Computed values

When B20 CoSi [P213] is calculated with LDA, the volume per atom is 10 A^3/atom.
We ran LDA on AlB3N2P2 [P3m1] (at 1 GPa) and found that its near-Fermi-level density of states (DOS, window half-width ≈ 0.2 eV) is 0.156 states/eV per atom.
We ran GGA-PBE on zinc metagermanate ilmenite (remark: without LO-TO splitting) and found that its highest optical phonon frequency at Γ is 652 cm-1.
When rhombohedral Bi1 Ca4 Li2 Pb1 [R-3m, no. 166] is calculated with PET-OMAD-S (machine-learned potential), the lowest optical-branch frequency at the BZ center (negative for an imaginary mode) is 50.27 cm-1.
When CaCo2ZrO6 [R32] (at 1.5 GPa) is calculated with GGA-PBEsol, the unit-cell edge length a is 5.263 angstrom, the lattice parameter c is 11.94 angstrom, the density is 6.005 g/cc, the average nearest-neighbor distance ⟨dNN⟩ is 1.931 angstrom, the minimum distance from Co to its nearest neighbors is 1.874 angstrom and the longest Co–X distance (X = first-shell neighbor) is 1.902 angstrom.
We ran PW91 on a 2D form of ordered ZrS0.5Se1.5 and found that its reciprocal of the direction-averaged inverse hole effective mass is 0.169 m_0.
We ran MACE-MPA-0 (machine-learned potential) on hexagonal Co2 Ni1 Ru1 [P-6m2, no. 187] (remark: not the ground state) and found that its volume per atom is 12 A^3/atom.
We ran GGA-PBE on orthorhombic B2 Co1 Fe1 [Amm2, no. 38] (+1% axial strain in the [100] direction) and found that its unit-cell edge length a is 3.032 angstrom, its cell parameter along the b axis is 2.854 angstrom, its lattice parameter c is 7.292 angstrom, its density is 7.179 g/cc, its average nearest-neighbor distance ⟨dNN⟩ is 1.970 angstrom and its minimum distance from B to its nearest neighbors is 1.847 angstrom.
We ran PET-MAD-S 1.6 (machine-learned potential) on hexagonal caesium iodide [P63/mmc, no. 194] (at p = 1 GPa) and found that its bulk modulus K is 13 GPa. Experimentally, CsI (cubic, Pm-3m) at ambient pressure has a bulk modulus of 13 GPa (293 K, polycrystal average from single-crystal data).
When ScAlO3 [C2/m] (-2.25% uniaxial strain along [100], other dimensions held) is calculated with rigid-ion Morse (force field), the ΔE vs. the undeformed cell is 4.876 meV/atom and the σ_uniaxial (tensile > 0) is -6.436 GPa.
We ran GGA-PBE on α-iron disilicide (+0.75% axial strain in the [100] direction) and found that its near-Fermi-level density of states (DOS, window half-width ≈ 0.2 eV) is 0.388 states/eV per atom, its average Fermi velocity is 2.285 10⁵ m/s, its ΔE vs. the undeformed cell is 0.623 meV/atom and its σ_uniaxial (tensile > 0) is 2.177 GPa.
When BSc2N3 [P3m1] is calculated with LDA, the calculated direct gap Eg,dir is 2.221 eV.
When orthorhombic As2 Ga3 P1 [Pmm2, no. 25] ((100) biaxial strain, ε = +2%) is calculated with PBEsol+D3(BJ), the calculated direct gap Eg,dir is 0.492 eV.
We ran GW (G0W0@PBE) on rhombohedral Ge1 Mg2 O6 Si1 [R3, no. 146] ((0001) biaxial strain, ε = +1%) and found that its calculated E_gap is 6.9 eV.
We ran LDA on trigonal ordered Ge1.5Si0.5C [P3m1, no. 156] (remark: doubtful: it includes the strain energy of another functional's geometry) and found that its formation energy from the elements is 0.4 eV atom⁻¹.
We ran rSCAN on trigonal C1 N1 Nb1 W1 [P3m1, no. 156] and found that its near-Fermi-level density of states (DOS, window half-width ≈ 0.2 eV) is 0.245 states/eV per atom and its average Fermi velocity is 3.904 10⁵ m/s.
When tetragonal Si2 Tc2 Th1 [I4/mmm, no. 139] ((001) biaxial strain, ε = +1.6%) is calculated with GGA-PBEsol, the lowest optical-branch frequency at the BZ center (negative for an imaginary mode) is 90.03 cm-1.
When tetragonal Bi1 Li1 O6 Sn2 [P4/mmm, no. 123] is calculated with GGA-PBE, the unit-cell edge length a is 4.053 angstrom, the lattice parameter c is 8.183 angstrom, the density is 6.785 g/cc and the average nearest-neighbor distance ⟨dNN⟩ is 2.188 angstrom.
We ran PW91 on orthorhombic ordered Ti0.5Hf0.5Si [Pmmm, no. 47] and found that its formation energy from the elements is -0.4 eV atom⁻¹.
We ran GGA-PBEsol on trigonal Ga2 N1 Sb1 [P3m1, no. 156] and found that its formation energy from the elements is -0.1 eV atom⁻¹.
We ran GGA-PBEsol on CuAu-ordered Ga0.5Al0.5N ((110) biaxial strain, ε = +1.5%) and found that its relative change in the (110) interplanar spacing is -1.679 %.
When MgZnGa4O8 [F-43m] is calculated with PBEsol+D3(BJ) (remark: doubtful: it includes the strain energy of another functional's geometry), the formation energy from the elements is -2.1 eV atom⁻¹.
We ran LDA on NiAs-type aluminium phosphide ((0001) biaxial strain, ε = -0.5%) and found that its lowest optical-branch frequency at the BZ center (negative for an imaginary mode) is 193.9 cm-1.
We ran MEAM (force field) on orthorhombic Fe2 Mn1 [Fmmm, no. 69] (remark: without LO-TO splitting) and found that its highest optical phonon frequency at Γ is 247 cm-1.
When Li4Cl3Br [C2/m] (+2.4% biaxial strain in the (010) plane, other dimensions held) is calculated with PBE0@PBE, the calculated E_gap is 7.3 eV.
When trigonal Al2 In1 Sb3 [P3m1, no. 156] is calculated with LDA (remark: without LO-TO splitting), the highest optical phonon frequency at Γ is 325 cm-1.
When orthorhombic Nb1 W1 [Cmmm, no. 65] is calculated with GGA-PBE (remark: without LO-TO splitting), the highest optical phonon frequency at Γ is 226 cm-1.
When TiTaO4 [Cmmm] is calculated with WC, the formation energy from the elements is -3.1 eV atom⁻¹.
When monoclinic In2 N6 Sc3 Y1 [Cm, no. 8] (-0.75% axial strain in the [100] direction) is calculated with GGA-PBE (remark: doubtful), the electron band mass is 0.37 m_0.
We ran LDA on MgO [Fm-3m] and found that its volume per atom is 9 A^3/atom. Measurements on MgO (Fm-3m) find a volume of 9.33 Å³/atom (298 K, diffraction).
We ran GGA-PBE on orthorhombic Hf2 La1 Na1 S6 [Amm2, no. 38] and found that its calculated direct gap Eg,dir is 1.413 eV.
We ran PET-OMat-S (machine-learned potential) on hcp Ir [P63/mmc] (at 10 GPa) and found that its lowest optical-branch frequency at the BZ center (negative for an imaginary mode) is 118.9 cm-1.